YScNiCu (space group F-43m); r2SCAN; N(E$_{F}$) 0.72 per eV per atom
Sr2PtAuAl4 (space group Amm2); r2SCAN; N(E$_{F}$) 0.43 per eV per atom
Sr-La-Pt-Zn compound SrLaPt$_{2}$Zn$_{2}$ (space group P$\bar{3}$m1); r2SCAN; Zn 3d orbital occupancy per atom 10; centroid of the occupied Zn 3d PDOS (E$_{F}$ = 0) -7.46 eV
LaFe2SiP (space group I4mm); r2SCAN; resistivity–mean free path product along the worst axis 42.6 ×10⁻¹⁶ Ω m²
Ca$_{2}$CdP$_{2}$ (calcium cadmium phosphide) (space group Cmc2$_{1}$); r2SCAN; electronic band gap at the r2SCAN level without SOC 1.63 eV; vs measured: optical gap = 1.98 eV (at an unstated temperature, by optical measurements)
La-Ir-Sn compound La$_{6}$Ir$_{3}$Sn (space group P2$_{1}$/m); r2SCAN; Sn 5s orbital occupancy per atom 1.4; centroid of the occupied Sn 5s PDOS (E$_{F}$ = 0) -6.86 eV; Sn 5p orbital occupancy per atom 3.0; centroid of the occupied Sn 5p PDOS (E$_{F}$ = 0) -1.35 eV
LiBaTmTe$_{3}$ (lithium barium thulium telluride) (space group Cmcm); r2SCAN+rVV10; m$_{e}$* along a 0.26 m0; electron effective mass along b 0.54 m0; electron mass parallel to the c-axis 0.74 m0
CuSbTe (space group P2$_{1}$3); r2SCAN; Re ε$_{r}$ at 633 nm wavelength 0.80; imaginary permittivity ε″ at 633 nm 23
Y-Rh-Pt-Sn compound Y$_{3}$Rh$_{2}$PtSn$_{3}$ (space group P$\bar{6}$2m); r2SCAN; ε$_{2}$ at 0.5 eV excluding the intraband (Drude) term 33; ε$_{2}$ at 0.75 eV excluding the intraband (Drude) term 8.3; ε$_{2}$ at 1 eV excluding the intraband (Drude) term 9.5; ε$_{2}$ at 1.25 eV excluding the intraband (Drude) term 18; ε$_{2}$ at 1.5 eV excluding the intraband (Drude) term 30; ε$_{2}$ at 2 eV excluding the intraband (Drude) term 18
CsH$_{2}$PO$_{2}$ (space group Pnma); r2SCAN + SOC; bandgap (r2SCAN, SOC included) 5.77 eV
La-Pd-Ga compound La$_{3}$Pd$_{12}$Ga (space group P4/mmm); r2SCAN; Bader partial charge averaged over La sites 1.47 e; Bader partial charge averaged over Pd sites -0.42 e; Bader partial charge averaged over Ga sites 0.66 e
C$_{10}$H$_{18}$O$_{5}$ (space group C2); HSE06; calculated minimum vertical gap between the valence and conduction bands 6.71 eV; calculated fundamental gap including spin–orbit effects 6.71 eV
Rh-Pt-Ga compound RhPtGa$_{3}$ (space group Immm); r2SCAN; resistivity–mean free path product along the worst axis 22.3 ×10⁻¹⁶ Ω m²
Mn-Au-Zn compound Mn$_{2}$Au$_{8}$Zn (space group C2/m); r2SCAN; Mn 3d orbital occupancy per atom 5.5; centroid of the occupied Mn 3d PDOS (E$_{F}$ = 0) -3.62 eV; Au 5d orbital occupancy per atom 9.7; centroid of the occupied Au 5d PDOS (E$_{F}$ = 0) -4.74 eV; Zn 3d orbital occupancy per atom 10; centroid of the occupied Zn 3d PDOS (E$_{F}$ = 0) -7.74 eV
YAuAl3 (space group Pnma); r2SCAN; yttrium 4d density of states at the Fermi energy per eV per yttrium atom 0.64; gold 5d density of states at the Fermi energy per eV per gold atom 0.050; aluminum 3p density of states at the Fermi energy per eV per aluminum atom 0.16
orthorhombic TlSO3F (space group Pnma); r2SCAN; elastic stiffness constant C$_{44}$ 3.5 GPa; elastic stiffness constant C$_{55}$ 7.8 GPa; elastic stiffness constant C$_{66}$ 11.2 GPa